Calculated properties

In the lab, unstrained RbBr (Fm-3m) shows a volume of 40.65 Å³/atom (diffraction). CsCl-type rubidium bromide (space group No. 221) (+1.5% uniaxial strain parallel to [110]) was studied in PBEsol, where its volume equals 34.0 Å³ per atom.
Within GFN1-xTB (tight binding), As₅In₆N (space group No. 157) ((0001) plane strained biaxially by -2.4%) is found to have an energy relative to the unstrained cell of 8.406 meV/atom and a mean in-plane stress, positive in tension of -2.208 GPa.
Within rev-vdW-DF2, BGaN₃Sb (space group No. 156) (keeping the GaAlBN₃ lattice) is found to have a mean distance to the nearest neighbour of 1.858 Å and a mean distance from the Sb site to its 3 nearest neighbours of 2.085 Å.
In experiments on InBr (Cmcm), the formation enthalpy is -175 kJ/mol (298 K). indium monobromide (space group No. 221) was studied in PBEsol, where its formation energy equals -0.78 eV per atom.
Within vdW-DF-C09, Ag₅Sn₂Zr (space group No. 25) is found to have a theoretical band gap of 0.00 eV.
Cd₃MgSe₄ (space group No. 38) (+3% [100] uniaxial strain, lateral dimensions fixed) was studied in HSE06@PBE, where its theoretical band gap equals 1.56 eV.
Within rigid-ion Morse (force field), MgSc2O4 (space group I4/mmm) is found to have a volume of 11.6 Å³ per atom.
Within EDIP (force field), 6H-carborundum (space group No. 186) is found to have an energy relative to the P3m1 structure of 0.00 meV/atom.
Ti3VO8 (space group C2/m) (+3% uniaxial strain along [010]) was studied in PBEsol, where its largest spin moment on one atom equals 0.716 μB, its energy relative to the unstrained cell equals 9.706 meV/atom and its uniaxial stress, positive in tension equals 9.861 GPa.
Within PET-OMAD-S (machine-learned potential), a 2D sheet of SSeW (biaxially strained in plane by -1.2%) (remark: without LO-TO splitting) is found to have a highest zone-center phonon frequency of 421 cm⁻¹.
Within MACE-MPA-0+D3(BJ) (machine-learned potential), B₄O₁₂PrSc₃ (space group No. 155) is found to have an elastic constant C44 of 41.52 GPa.
Within SevenNet-l3i5+D3(BJ) (machine-learned potential), HS (space group No. 92) is found to have a bulk modulus of 14 GPa.